compound, symmetry, functional, remark, B_0 [GPa], expt.
hexagonal LiBeAs, No. 194, GGA-PBE, -, 49, -
Ba2NbTiO6, P4/mmm, MACE-MPA-0 (machine-learned potential), -, 158, -
HfTiN2, P4/mmm, GGA-PBE, -, 266, -
cubic MoRu₂Al, No. 225, PET-OMat-S (machine-learned potential), -, 237, -
rhombohedral ScAlSiO, No. 166, SevenNet-l3i5 (machine-learned potential), -, 84, -
baddeleyite titanium(IV) oxide, -, GGA-PBEsol, -, 197, "bulk modulus = 304 GPa (powder, X-ray diffraction at 15-42 GPa)"
tetragonal TaWMo₂Si₈, No. 119, PET-OMAD-S (machine-learned potential), -, 198, -
trigonal Ti₂AlN₃, No. 164, GGA-PBE, -, 264, -
cubic elemental iron, No. 225, r²SCAN, doubtful, 315, "Fe (α, Im-3m): bulk modulus = 170 GPa"
cubic K₆MnCl₈, No. 225, PET-OMat-S (machine-learned potential), -, 16, -
monoclinic Sn₂Ge₃Te₅, No. 12, MACE-MPA-0 (machine-learned potential), -, 43, -
Ni2MgSn, Fm-3m, GGA-PBE, -, 106, -
monoclinic Ta₂Nb₅N₇, No. 12, MACE-MPA-0 (machine-learned potential), -, 224, -
rhombohedral AlRe₃, No. 166, MACE-MPA-0 (machine-learned potential), -, 322, -
Lu2Pb2O7, C2/m, SevenNet-l3i5 (machine-learned potential), -, 86, -
monoclinic Ta₄NbW₃C₄, No. 6, MACE-MPA-0 (machine-learned potential), -, 293, -